Calculated properties

- pyrite-type tin dioxide in Pa-3, +2% biaxial strain parallel to (111): DFT (PBE) cell volume per atom 11.8 Å^3/atom [lab value: unstrained SnO2 (P42/mnm): volume = 11.92 Å³/atom (diffraction)]
- Hg2SbCl in R3m: revPBE+D3(BJ) cell volume per atom 33.5 Å^3/atom
- orthorhombic tantalum tungsten molybdenum phosphide (TaW2MoP4) in Pmm2, +2% strain applied along the [100] axis: DFT (PBE) cell volume per atom 15.1 Å^3/atom
- LaCuSbO in P4/nmm: DFT (PBE) cell volume per atom 20.9 Å^3/atom
- NbFeSb in F-43m: PBE+U cell volume per atom 17.4 Å^3/atom
- monoclinic platinum palladium nickel silicide (PtPd2NiSi4) in Pm, +0.75% biaxial strain parallel to (001): DFT (PBE) cell volume per atom 14.6 Å^3/atom
- trigonal HfSSe in P-3m1: PET-MAD-S 1.6+D3(BJ) (machine-learned potential) cell volume per atom 23.7 Å^3/atom
- monoclinic Mo-Ru-Co compound Mo2Ru3Co in Cm, +2.4% strain applied along the [010] axis: DFT (PBE) cell volume per atom 14.0 Å^3/atom
- orthorhombic tantalum niobium phosphide (TaNbP2) in Imm2: DFT (PBEsol) cell volume per atom 15.5 Å^3/atom
- hexagonal zirconium tantalum niobium nitride (Zr2TaNbN4) in P-6m2, -0.75% biaxial strain parallel to (11-20): PET-OMat-S (machine-learned potential) cell volume per atom 11.3 Å^3/atom
- CaSbBr in Fmmm: DFT (PBE) cell volume per atom 30.0 Å^3/atom
- rhombohedral scandium bismuth iron oxide (ScBiFe2O6) in R3, ferromagnetic: vdW-DF-cx cell volume per atom 11.0 Å^3/atom
- GaP (gallium phosphide): DFT (PBEsol) cell volume per atom 20.1 Å^3/atom [lab value: volume = 20.24 Å³/atom (diffraction)]
- CuPt-ordered InGaP2: GFN1-xTB (tight binding) cell volume per atom 24.1 Å^3/atom
- orthorhombic Fe-Co-Ni compound Fe3CoNi8 in Pmmm: DFT (PBEsol) cell volume per atom 10.6 Å^3/atom
- fluorite-type magnesium fluoride in Fm-3m: PET-MAD-S 1.6 (machine-learned potential) cell volume per atom 9.9 Å^3/atom [lab value: MgF2 (P42/mnm): volume = 10.87 Å³/atom (diffraction)]